{"compound": "triclinic Al2CdS3Se", "space_group": "No. 1", "method": "DFT (r2SCAN)", "lattice constant a [Å]": 5.624, "lattice constant b [Å]": 5.687, "lattice constant c [Å]": 6.468}
{"compound": "orthorhombic ordered Sr1.5Ca1.5V2O7", "space_group": "No. 65", "method": "DFT-PBEsol", "density of states within about 0.4 eV of the Fermi level [states/eV per atom]": 0.294}
{"compound": "triclinic AsSi2Te3Y6", "space_group": "No. 2", "system": "V_Te⁰ (site 2 of 2), 36-site supercell, all Δμ = 0 relative to the elemental phases", "method": "MS0", "remark": "doubtful: it includes the strain energy of another functional's geometry", "formation energy [eV]": 3.88}
{"compound": "Hf3ZrS7Te", "space_group": "P3m1", "system": "Ta substituting for Zr, 1 in 4", "method": "r2SCAN+D3(BJ)", "lattice constant a [Å]": 3.651, "lattice constant c [Å]": 24.07, "mean distance from the doped site to its 3 nearest neighbours [Å]": 2.462, "change in volume per atom [%]": -1.009}
{"compound": "PtPdAgB", "space_group": "R3m", "method": "mBEEF", "density of states within about 0.4 eV of the Fermi level [states/eV per atom]": 0.229}
{"compound": "tetragonal In2SbTi5", "space_group": "No. 139", "system": "V_Ti⁰ (next to 4 Sb and 8 Ti), 32-site supercell, all Δμ = 0 relative to the elemental phases", "method": "r2SCAN+SOC", "remark": "doubtful: it includes the strain energy of another functional's geometry", "formation energy [eV]": 1.72}
{"compound": "orthorhombic Rb2Te2Zn", "space_group": "No. 72", "system": "P_Te, 1/12 substitution", "method": "hybrid DFT (HSE06)", "computed widest gap near the Fermi level [eV]": 1.355, "computed gap between filled and empty levels [eV]": 1.329, "net spin moment of the cell [μB]": 1, "largest spin moment on one atom [μB]": 0.466}
{"compound": "CuGa4Al", "space_group": "I4/mcm", "system": "Sn substituting for Al, 1 in 4", "method": "BEEF-vdW", "density of states within about 0.4 eV of the Fermi level [states/eV per atom]": 0.347}
{"compound": "rhombohedral PtSe2", "space_group": "No. 166", "system": "2D sheet, 1L nanosheet", "method": "HSE06+BSE", "binding energy of the lowest direct exciton [eV]": 0.494, "energy of the lowest bright exciton [eV]": 1.679}
{"compound": "rhombohedral ordered CdS0.4Se0.6", "space_group": "No. 160", "system": "(11-20) surface, d_slab = 4.2 Å", "method": "rev-vdW-DF2", "electron affinity [eV]": 3.95}
{"compound": "rhombohedral Al2N4ScY", "space_group": "No. 160", "method": "DFT-PBEsol", "remark": "doubtful: the gap is so narrow that the bands may be inverted", "mean electron effective mass [electron masses]": 0.30}
{"compound": "orthorhombic Cl2O4Sr", "space_group": "No. 68", "method": "PBEsol+D3", "volume [Å³ per atom]": 15.2, "expt.": "volume = 16.28 Å³/atom (293 K, diffraction)"}